DFT results

M06-2X gives AlKSbH (R3m, #160) a theoretical smallest direct gap of 4.523 eV. PBE0 predicts that Al3InSb4 (P3m1, #156) has a theoretical band gap of 1.86 eV. PBEsol predicts that silver aluminum selenide (P3m1, #156) (+1% uniaxial strain along [1-100]) (remark: without LO-TO splitting) has a top optical phonon of 358 cm-1. SevenNet-l3i5 (machine-learned potential) predicts that Nb2CSb MAX phase has an energy of formation of -0.45 eV/atom. PBEsol gives B2 rhodium aluminide (-2% uniaxial strain along [110]) a density of states within about 0.2 eV of the Fermi level of 0.309 states/eV per atom, a mean Fermi velocity of 5.261 10⁵ m/s, an energy relative to the unstrained cell of 4.680 meV/atom and a uniaxial stress, positive in tension of -5.528 GPa. MACE-MPA-0 (machine-learned potential) predicts that SrMgNiGa (R3m) has a lowest optical phonon at the zone centre (negative if imaginary) of 79.59 cm⁻¹. When unstrained MgSe (zinc blende, F-43m) is measured, the band gap is 4.05 eV (300 K). HSE06 predicts that rock salt magnesium selenide (-1.2% uniaxial strain along [001]) has a theoretical band gap of 2.59 eV. r2SCAN predicts that Hg4MgSe4Te (I-4m2, #119) has a lowest optical phonon at the zone centre (negative if imaginary) of 10.52 cm⁻¹. r2SCAN gives BaLi2Na2P2 (R-3m, #166) a theoretical band gap of 1.28 eV. vdW-DF-cx gives GaIrSr2 (R3m, #160) a volume of 31.2 Å³/atom. r2SCAN predicts that Pb3S2Se (P4/mmm, #123) has a volume of 27.6 Å³/atom. r2SCANh predicts that Ca2Sr6N4Se (R3m, #160) (+0.8% biaxial strain in the (0001) plane) has a theoretical smallest direct gap of 0.928 eV. SevenNet-0 (machine-learned potential) gives Ca4PSbO (I4mm) a lowest optical phonon at the zone centre (negative if imaginary) of 58.50 cm⁻¹. PBEsol+D3 gives GaHg2AgTe4 (I-42m, #121) (-1.2% biaxial strain in the (001) plane) a volume of 30.8 Å³/atom. HSEsol+SOC gives WTa3 (Pm-3n, #223) a theoretical band gap of 0.00 eV. r2SCAN gives Ga4B3Sb7 (R3m, #160) a volume of 24.1 Å³/atom. As measured, SiO2 (hexagonal, P3121) at ambient pressure has a band gap of 8.9 eV (direct). DD-RSH-CAM gives α-quartz silica (at 12 GPa) a theoretical band gap of 11.35 eV. r2SCAN predicts that PtBaAs2O8 (C2/m, #12) has a volume of 14.5 Å³/atom. When CaHfO3 (Pnma) is measured, the formation enthalpy is -433 kcal/mol (298 K). SevenNet-l3i5 (machine-learned potential) predicts that calcium hafnate (R-3, #148) has an energy of formation of -3.39 eV/atom. HSE06 predicts that Nb2W3Ta2 (R-3m, #166) has an energy of formation of -0.04 eV/atom. LDA predicts that TaCo2Si2 (I4/mmm, #139) has an energy of formation of -0.59 eV/atom. r2SCAN+SOC predicts that TaWN2 (Cmc21) has a volume of 10.5 Å³/atom. In the lab, unstrained CsBrF6 (R-3) shows a volume of 17.48 Å³/atom (diffraction). HSE06 gives cesium hexafluorobromate (R-3m, #166) (+1.5% biaxial strain in the (11-20) plane) a volume of 20.7 Å³/atom. As measured, unstrained Sb (rhombohedral beta-antimony, R-3m) has a highest zone-centre phonon of 150.1 cm⁻¹ (Raman microscopy). r2SCAN predicts that A7 antimony (-1% biaxial strain in the (11-20) plane) (remark: without LO-TO splitting) has a top optical phonon of 157 cm-1. r2SCAN gives NbLa2AsO8 (I-4m2, #119) an energy of formation of -2.97 eV/atom. PET-OMat-S (machine-learned potential) predicts that NiAuP (P4/nmm, #129) has a volume of 14.7 Å³/atom. r2SCAN gives Al3AgLi2Te6 (P31m, #157) a volume of 26.8 Å³/atom. MACE-MPA-0 (machine-learned potential) gives Ag2HgSnS4 (I-42m) a bulk modulus of 48 GPa. HSE06 gives MgCa5 (P-62m, #189) (remark: doubtful: the average over energy may be far from the value at the Fermi level itself, and can even change the other way) a density of states within about 0.2 eV of the Fermi level of 0.691 states/eV per atom. HSE06 predicts that ZnZr (P4/nmm) (remark: doubtful: it includes the strain energy of another functional's geometry) has an energy of formation of -0.17 eV/atom. HSE06 predicts that ScAg2Zn (Fm-3m) has an energy of formation of -0.23 eV/atom. LDA+SOC predicts that W2SiGe (P2/m, #10) (remark: doubtful: it includes the strain energy of another functional's geometry) has an energy of formation of 0.31 eV/atom.